DFT results

## zinc blende ZnS (space group F-43m), -2% uniaxial strain parallel to [001]
PBEsol+U+D3(BJ)-ATM results
remark: without LO-TO splitting
top optical phonon: 298 cm-1
measured: unstrained ZnS (F-43m): highest zone-centre phonon 277 cm⁻¹ (Raman scattering at room temperature)

## fluorite-type CoSi2 (space group Fm-3m), +4.5% shear strain between [110] and [001]
DFT-PBEsol results
remark: without LO-TO splitting
top optical phonon: 356 cm-1

## SnCoMn2 (space group F-43m), +1% (111) biaxial strain
DFT-r2SCAN results
remark: without LO-TO splitting
top optical phonon: 247 cm-1

## VO2 (space group Fm-3m), at the lattice parameters of CrO2
DFT-PBEsol results
remark: without LO-TO splitting
top optical phonon: 590 cm-1
measured: unstrained VO2 (low-temperature phase, P21/c): highest zone-centre phonon 710 cm⁻¹ (infrared-active, E perpendicular to a_m, infrared spectroscopy)

## rhombohedral CuScO2, -1.6% uniaxial strain parallel to [1-100]
DFT-r2SCAN results
remark: without LO-TO splitting
top optical phonon: 703 cm-1

## beta1-Cu3Al (space group Fm-3m), -1.5% uniaxial strain along [111]
DFT-HSE06 results
remark: without LO-TO splitting
top optical phonon: 299 cm-1

## Mg2H2O3 (space group P-3m1), -3% uniaxial strain parallel to [11-20]
HSE06+D3 results
remark: without LO-TO splitting
top optical phonon: 3993 cm-1

## BaMgPtGe2 (space group I-4m2)
PET-OMat-S (machine-learned potential) results
remark: without LO-TO splitting
top optical phonon: 262 cm-1

## LiTaPtHg (space group F-43m)
HSE12s results
remark: without LO-TO splitting
top optical phonon: 396 cm-1

## ZnHg3Se3Te (space group Pm)
DFT-r2SCAN results
remark: without LO-TO splitting
top optical phonon: 209 cm-1

## ordered Hf0.25Zr0.75O2 (space group I-42m)
DFT-r2SCAN results
remark: without LO-TO splitting
top optical phonon: 709 cm-1

## SnHf2Mg (space group P4/mmm)
PET-OMAD-S (machine-learned potential) results
remark: without LO-TO splitting
top optical phonon: 259 cm-1

## ordered Mg0.25Zn0.75S (space group Amm2)
DFT-PBEsol results
remark: without LO-TO splitting
top optical phonon: 371 cm-1

## GaAl2B2N5 (space group Imm2), at 4 GPa
DFT-r2SCAN results
remark: without LO-TO splitting
top optical phonon: 1013 cm-1

## tetragonal GeO2, [001], [110] shear strain component = +1.5%
SevenNet-l3i5+D3(BJ) (machine-learned potential) results
remark: without LO-TO splitting
top optical phonon: 813 cm-1
measured: unstrained GeO2 (rutile, P42/mnm): highest zone-centre phonon 870 cm⁻¹ (B2g Raman)

## Co5Mo (space group Cmmm), at the lattice parameters of MoPd5
DFT-PBEsol results
remark: doubtful; without LO-TO splitting
top optical phonon: 111 cm-1